With HSE06 hybrid DFT, we obtain for CdHg₂Te₅Zn₂ (100) (C2) (film 10.0 angstroms in thickness) an ionization potential of 5.84 eV. With r2SCAN meta-GGA, we obtain for Na substituting for Ta in rock-salt TaC (Fm-3m) (1 in 27) (remark: doubtful) a substitution energy E_sub of 2.69 eV. With HSEsol, we obtain for HfCuGaAl (Pmmm) a density of electronic states g(E) within roughly 0.4 eV on either side of the Fermi level of 0.263 states/eV per atom. With r2SCAN meta-GGA, we obtain for MgTe₂ (010) (Pnnm) (film 7.0 angstroms in thickness) a conduction band minimum below the vacuum level of 4.03 eV. With r2SCAN meta-GGA, we obtain for the neutral B interstitial in cubic Laves phase Mg₂Th (24-atom supercell) a density of electronic states g(E) within roughly 0.4 eV on either side of the Fermi level of 0.829 states/eV per atom. With GW (G0W0@r²SCAN), we obtain for Co substituting for Ge in Y2GeO5 (C2/c) (1 in 4) a calculated E_gap (HOMO-LUMO) of 3.654 eV. Calculations on a neutral Ga-on-In antisite (site 1 of 3) in In3Ga4PAs6 (R3m) (42-atom cell, from the pure elements) with r2SCAN meta-GGA yield a defect formation enthalpy ΔHf of -0.33 eV. Calculations on a Ca substitutional on Sn in SnTi₃ (Pm3̄m) (1/8 substitution) with DFT-LDA yield a substitution energy E_sub of 3.39 eV. Calculations on a Ni substitutional on Rh in InO₆RhSr₃ (R3̄c) (1/4 substitution) with r2SCAN meta-GGA yield a unit-cell edge length a of 9.634 Å, a lattice parameter c of 11.35 Å, a ⟨dNN⟩ (dopant site, 6-fold coordination) of 2.013 Å and a relative change in volume per atom of -0.657 %. Calculations on Cu₂Si₂U (100) (I4/mmm) (film 5.8 angstroms in thickness) with GGA-PBEsol (remark: doubtful: the result may have an error that comes from the set-up or the analysis) yield a largest atomic spin magnetic moment of 2.218 μ_B. With HSE06 hybrid DFT, we obtain for Ba₃Co₄Rh₄Sn₈Sr (I4mm) a formation enthalpy of -0.29 eV atom⁻¹. With r2SCAN meta-GGA, we obtain for S₈V₅ (C2/m) a unit-cell edge length a of 11.27 Å, a b-axis length of 6.928 Å, a lattice parameter c of 8.005 Å, a density of 3.728 g/cm³, an average nearest-neighbor distance of 2.366 Å and a conventional unit cell angle β of 133.2 deg. In experiments on it, b = 6.65 Å (powder X-ray diffraction, on the paper's own axes) and the density is 3.9 g/cm³ (single crystal, F2/m setting, measured density). Calculations on a neutral Zr-on-Si antisite defect in PtSi₂Zr₂ (Immm) (35-atom supercell) with HSE06 hybrid DFT yield a density of electronic states g(E) within roughly 0.4 eV on either side of the Fermi level of 0.410 states/eV per atom. With PET-OMat-S (machine-learned potential), we obtain for Bi5Se8 (F-43m) a compression modulus of 26 GPa. Calculations on the (100) surface of SrCa2Cu9 (C2/m) (4.2 Å film) with GGA-PBEsol yield a surface energy of 1.06 J m⁻². Calculations on a neutral Si-on-Ti antisite defect in PdSi₂Ti₂ (P4/mbm) (30-atom supercell, referenced to the pure elements) with PET-OMat-S (machine-learned potential) yield a defect formation enthalpy ΔHf of 3.08 eV.